Simulation summary

crystal, space group, system, method, remark, result, experiment
Re5Al8, I4/mmm, -, DFT-r2SCAN, -, ΔEf -0.31 eV per atom, -
K3GaCrN4, Pnna, -, DFT-HSE06, -, calculated band gap 2.05 eV, -
KBaScMoO6, P42/mmc, (110) surface, DFT-r2SCAN, -, E_surf 1.02 J/m², -
ZrNi2Si2, I4/mmm, -, DFT-r2SCAN, -, average vacancy-set energy 1.80 eV, -
Co2FeN3, Imm2, (051) slab, DFT-r2SCAN, -, E_surf 1.48 J/m², -
Li2Ni23O24, P2/m, -, r2SCANh, the magnetic order is undecided, magnetization M 0.04 μ_B/atom, -
PbCdTeO6, P321, -, DFT-r2SCAN, -, incompressibility 139 GPa, -
pseudobrookite-type MgTi2O5, -, -, DFT-r2SCAN, -, ΔEf -3.29 eV per atom, "formation enthalpy -2509 kJ/mol (298 K, NIST-JANAF thermochemical tables)"